DFT results

Hf5Cr in Cmmm by PET-OMat-S (machine-learned potential) → volume per atom 20.5 Å3/atom
OsO2 (osmium(IV) oxide) in P42/mnm by optB86b-vdW → volume per atom 10.8 Å3/atom; vs observed: volume 10.75 Å³/atom (diffraction)
CoAuIn3 in P3m1, at 3 GPa by MACE-MPA-0 (machine-learned potential) → volume per atom 19.5 Å3/atom
TiNb2C2 in R-3m by PBEsol → volume per atom 12.3 Å3/atom
Cs2InBiI6 in R-3 by PET-MAD-S 1.6+D3(BJ) (machine-learned potential) → volume per atom 47.4 Å3/atom
Sr2CuPdAl6 in Amm2 by r²SCAN+SOC → volume per atom 20.6 Å3/atom
MgCa2F6 in P-31m, -3% uniaxial strain along [0001] by LDA → volume per atom 12.5 Å3/atom
Pd2Ag2Al in Fmmm by r2SCAN → volume per atom 15.5 Å3/atom
Cu3AsTe2Se2 in C2, +1% uniaxial deformation along [001] by r2SCAN → volume per atom 23.9 Å3/atom
Cu3Au-type TaIr3, at p = 4 GPa by PET-MAD-S 1.6 (machine-learned potential) → volume per atom 14.7 Å3/atom; vs observed: TaIr3 (Pm-3m) at ambient pressure: volume 14.67 Å³/atom (diffraction)
ScNi4Cd in F-43m by HISS → volume per atom 13.1 Å3/atom
SrYAgSe3 in Cmcm by r²SCAN+rVV10 → volume per atom 25.3 Å3/atom
TiHfWC3 in Imm2 by HSE06 → volume per atom 10.8 Å3/atom
MgS (magnesium sulphide) in P42/mnm, -1% (110) biaxial strain by PBEsol → volume per atom 23.3 Å3/atom; vs observed: unstrained MgS (Fm-3m): volume 17.61 Å³/atom (diffraction)
Mg3CdSSeTe2 in Cm, at p = 1 GPa by LDA → volume per atom 28.0 Å3/atom
BaO (barium monoxide) in P63/mmc by LDA → volume per atom 23.8 Å3/atom
NiAg2 in I4/mmm by HSE06 → volume per atom 15.2 Å3/atom
Nb3Ta2Mo in Amm2 by PET-OMat-S (machine-learned potential) → volume per atom 17.8 Å3/atom
CuAlSTe in Cc by PET-OMAD-S+D3(BJ) (machine-learned potential) → volume per atom 21.3 Å3/atom
La3BiSe3 in C2/m by r2SCAN → volume per atom 36.9 Å3/atom
orthorhombic zinc germanium dinitride in Pna21, +2.25% (001) biaxial strain by PBEsol → volume per atom 11.7 Å3/atom; vs observed: unstrained ZnGeN2 (Pna21): volume 11.40 Å³/atom (diffraction)
K2YO6I in Fm-3m by PBEsol → volume per atom 13.8 Å3/atom
Al4SiC4 in P63mc, +1.5% biaxial strain in the (0001) plane by PET-OMAD-S (machine-learned potential) → volume per atom 11.5 Å3/atom; vs observed: unstrained Al4SiC4 (P63mc): volume 11.20 Å³/atom (298 K, diffraction)
La2RuAlO6 in R-3 by TM → volume per atom 11.7 Å3/atom
Mg6TeS5 in Cm by PBEsol+D3 → volume per atom 23.9 Å3/atom
NbNi2 in Immm by SOGGA → volume per atom 12.5 Å3/atom
Tl2GeS in I-42d by PET-MAD-S 1.6 (machine-learned potential) → volume per atom 30.1 Å3/atom
Li2ScYSe4 in P2/m by r2SCAN → volume per atom 21.9 Å3/atom
AlSc2In in Cmcm by HSE06 → volume per atom 20.8 Å3/atom
Rb2CaCl2Br2 in I4/mmm by r2SCAN → volume per atom 35.3 Å3/atom
Zn2Ga2Sn2Sb5As in C2 by HSE06 → volume per atom 29.8 Å3/atom
L12 TiIr3 in Pm-3m, -1% biaxial strain in the (001) plane by OFR2 → volume per atom 14.0 Å3/atom; vs observed: unstrained TiIr3 (Pm-3m): volume 14.21 Å³/atom (diffraction)